Computed values

diantimony tritelluride (R-3m); PBE+D3(BJ); a-axis length 4.265 Å; unit-cell parameter c 29.74 Å [experiment: a = 4.269, c = 30.479 Å (powder, 300 K, XRD Rietveld refinement)]
AsCdMg2P (P3m1), Cd-site In (InCd), 1 in 6; PET-MAD-S 1.6 (machine-learned potential); substitution energy 0.23 eV
HgPb2S4Sn (P2/m); DFT (PBEsol) (remark: doubtful: the cell and its end members may not have kept one structure); mixing energy relative to Pb3SnS4 and Hg3SnS4 in the Cmmm structure 30.34 meV atom⁻¹
Janus SnSSe (P3m1), sheet, 1 layer; DFT (PBEsol) (remark: doubtful: it includes the strain energy of another functional's geometry); ΔE_f -0.38 eV per atom
C2NbSi(11-20) (R3m), 6.4 Å film; PET-OMAD-S (machine-learned potential); surface energy 1.98 J m-2
AlGaN2 (Pca21), (100) surface, 13.7 Å film; DFT (PBE); VBM depth below vacuum 5.64 eV
stannous iodide (R-3m); rVV10; a-axis length 4.532 Å; D_calc 4.951 g/cc; average distance from each atom to its closest neighbor 3.234 Å; average distance from Sn to its 6 nearest neighbors 3.234 Å [experiment: SnI2 (monoclinic, C2/m): density 5.21 g/cm³]
Nb2AlC MAX phase (P63/mmc), (11-20) surface, 4.7 Å film; DFT (PBE); average distance from each atom to its closest neighbor 2.280 Å; distance between the top and bottom atomic planes of the slab 3.012 Å; minimum interatomic distance 2.064 Å
Al2Ni(11-20) (P-3m1), 8.3 Å film; MACE-MPA-0 (machine-learned potential); surface energy 1.28 J m-2
AlRu2Ti(110) (P4/mmm), 6.4 Å film; DFT (PBEsol); WF 4.71 eV
orthorhombic tridymite (SiO2) (C2221); DFT (PBEsol); cell volume per atom 15.2 Å³ per atom [experiment: volume 15.08 Å³/atom (diffraction)]
ordered Hg0.75Zn0.25Se0.5Te0.5 (Cm); PET-OMAD-S (machine-learned potential); Hill shear modulus 14.57 GPa; Young's modulus (Voigt–Reuss–Hill average) 39.59 GPa; Poisson's ratio (Hill) 0.358; longitudinal acoustic velocity (polycrystalline average) 2.965 km/s; shear sound speed (polycrystalline) 1.393 km/s; Debye temperature from elastic constants 150.5 K
Ag2Cl6Re (R-3), sheet, 2 layers; HSE06@PBE; VBM depth below vacuum 7.20 eV
nickel monosilicide (Pmmn), Ni-site Zn (ZnNi), under +0.75% of biaxial strain in the (001) plane, 12.5% Zn; DFT-LDA; D(E) averaged from about 0.4 eV below to about 0.4 eV above E_F 0.385 states/eV per atom
Mn4NbTi (P63mc); PET-OMat-S (machine-learned potential); ΔE_f -0.26 eV per atom
Al4CuPt (Cmme); r2SCAN+rVV10; D(E) averaged from about 0.4 eV below to about 0.4 eV above E_F 0.373 states/eV per atom